Calculated properties

CoNiSi2 (space group P21), on the lattice of CoPtSi2 by LAK -> N(E) within ~0.2 eV of EF 0.468 states/eV per atom
Ta2HfSiC4 (space group P3m1, trigonal) by r2SCAN-L -> N(E) within ~0.2 eV of EF 0.540 states/eV per atom
Co3Ca2As4 (space group P4mm, tetragonal) by r2SCAN -> N(E) within ~0.2 eV of EF 0.454 states/eV per atom, spin polarisation of the electronic states near the Fermi level 5.98 %, largest on-site spin moment 0.738 Bohr magnetons
Rh2NpGe2 (space group I4/mmm, tetragonal), +1.5% (110) biaxial strain by PBEsol -> N(E) within ~0.2 eV of EF 1.813 states/eV per atom, spin polarisation of the electronic states near the Fermi level 74.89 %, largest on-site spin moment 3.662 Bohr magnetons, elastic strain energy 7.103 meV per atom, average in-plane normal stress (+ tensile, − compressive) 4.425 GPa
Li8Ag (space group I4/mmm) by MGGAC -> N(E) within ~0.2 eV of EF 0.409 states/eV per atom
Ru2GdSi2 (space group I4/mmm, tetragonal) by HISS -> N(E) within ~0.2 eV of EF 0.348 states/eV per atom, spin polarisation of the electronic states near the Fermi level -12.02 %, largest on-site spin moment 7.103 Bohr magnetons; vs lab value: ordered moment = 6.98 μB (tetragonal ThCr2Si2-type, for Gd, 5 K, neutron powder diffraction)
Ag5Ge (space group R32, rhombohedral) by HSE06 -> N(E) within ~0.2 eV of EF 0.264 states/eV per atom
Ni2PtSi (space group I-4m2, tetragonal), in the PtNi2Ga lattice by LDA -> N(E) within ~0.2 eV of EF 0.719 states/eV per atom, mean Fermi velocity ⟨vF⟩ 3.386 10⁵ m/s, largest on-site spin moment 0.000 Bohr magnetons
PtFe3O (space group Pm-3m, cubic), 120° spin structure by vdW-DF2 -> N(E) within ~0.2 eV of EF 1.480 states/eV per atom, largest on-site spin moment 2.559 Bohr magnetons, total energy with respect to the ferromagnetically initialised state 203.7 meV per Fe atom
SmPt2Zn2 (space group P4/mmm), +1.6% biaxial strain in the (110) plane, other dimensions held by PBEsol+U+SOC -> N(E) within ~0.2 eV of EF 0.875 states/eV per atom
Pd4MnFe5 (space group Cmmm, orthorhombic) by r2SCAN -> N(E) within ~0.2 eV of EF 0.585 states/eV per atom, spin polarisation of the electronic states near the Fermi level -57.34 %, largest on-site spin moment 3.747 Bohr magnetons
GaInPt (space group P4/nmm, tetragonal) by HSE12+SOC -> N(E) within ~0.2 eV of EF 0.319 states/eV per atom
AlB2-type HfB2 (space group P6/mmm), +2% uniaxial strain along [0001] by AM05 -> N(E) within ~0.2 eV of EF 0.101 states/eV per atom, elastic strain energy 5.255 meV per atom, uniaxial stress σ (positive in tension) 8.745 GPa
PbSi8C (space group R3m, rhombohedral) by LDA (remark: doubtful) -> N(E) within ~0.2 eV of EF 0.207 states/eV per atom
Pt4Pd (space group C2/m, monoclinic), uniaxial strain ∥ [010]: -0.5% by LDA -> N(E) within ~0.2 eV of EF 1.900 states/eV per atom
Al5PtCo2 (space group I4/mmm) by r2SCAN -> N(E) within ~0.2 eV of EF 0.476 states/eV per atom, Hill shear modulus 63.42 GPa, polycrystalline Young's modulus (Hill) 168.4 GPa, C11 282.6 GPa, C12 87.75 GPa, C13 148.1 GPa
Zr4Cr2IrRh (space group P4/mmm), on the lattice of Nb4Cr2IrRh by LDA -> N(E) within ~0.2 eV of EF 0.861 states/eV per atom, largest on-site spin moment 0.000 Bohr magnetons
Ag2Au4Y (space group I4/mmm, tetragonal) by MS2 -> N(E) within ~0.2 eV of EF 0.528 states/eV per atom
Ta2SiSeTe (space group P3m1, trigonal) by LDA -> N(E) within ~0.2 eV of EF 0.272 states/eV per atom
Hf3TaBi2As2 (space group P3m1), on the lattice of Hf3ZrBi2As2 by WC -> N(E) within ~0.2 eV of EF 0.397 states/eV per atom
Pt3Co3Mo4 (space group P3m1, trigonal), in the Mo4Co3Ni3 lattice by r2SCAN -> N(E) within ~0.2 eV of EF 0.767 states/eV per atom, spin polarisation of the electronic states near the Fermi level -21.66 %, largest on-site spin moment 1.970 Bohr magnetons
Pd2AlPb3 (space group Fmm2) by optB88-vdW -> N(E) within ~0.2 eV of EF 0.389 states/eV per atom
V2WC (space group Cmcm, orthorhombic), uniaxial strain ∥ [100]: +2% by BLYP -> N(E) within ~0.2 eV of EF 0.500 states/eV per atom
Mo2Ca2NO5 (space group P4/mmm, tetragonal) by LDA -> N(E) within ~0.2 eV of EF 0.234 states/eV per atom